Computed values

Calculations on LaPdPt2Al2 (P-3m1, #164) with r²SCAN yield a formation energy of -1.16 eV/atom.
Calculations on V8N (P4_2/mnm, #136) with r²SCAN yield a formation energy of -0.39 eV/atom.
With r²SCAN, we obtain for Ra2CuPoO6 (I4/mmm) a formation energy of -1.72 eV/atom.
With r²SCAN, we obtain for FeIr5In4 (P4/mmm, #123) a formation energy of -0.14 eV/atom.
In the lab, Ce3Al (P63/mmc) shows a formation enthalpy of -108 kJ/mol (powder, 300 K, direct isoperibol calorimetry). Calculations on gamma-Ce3Al with r²SCAN yield a formation energy of -0.22 eV/atom.
Calculations on HgRe2O8 (P-3) with r2SCAN+rVV10 yield a formation energy of -1.46 eV/atom.
With r2SCAN+rVV10, we obtain for C30H22F10N2O4 (P-1) a formation energy of -0.44 eV/atom.
With r²SCAN, we obtain for SrSnTeO6 (P-31c) a formation energy of -1.96 eV/atom.
Calculations on CdB2O2(OH)4 (C2/c, #15) with r²SCAN yield a formation energy of -1.71 eV/atom.
Calculations on LaAu2Al4Ge (P4/nmm, #129) with r²SCAN yield a formation energy of -0.68 eV/atom.
Calculations on SrScNpO6 (P-31c, #163) with r²SCAN yield a formation energy of -3.18 eV/atom.
With r²SCAN, we obtain for PtAlIrO6 (P-31c, #163) a formation energy of -1.38 eV/atom.
Calculations on Ba3HoInS6 (R-3c, #167) with r2SCAN+rVV10 yield a formation energy of -2.15 eV/atom.
With r²SCAN, we obtain for BaYPt2 (P4/mmm) a formation energy of -1.05 eV/atom.
Calculations on CsTlRhF6 (P312, #149) with r²SCAN yield a formation energy of -2.15 eV/atom.
Calculations on BaGa2ZrCl8 (P2/m, #10) with r2SCAN+rVV10 yield a formation energy of -1.86 eV/atom.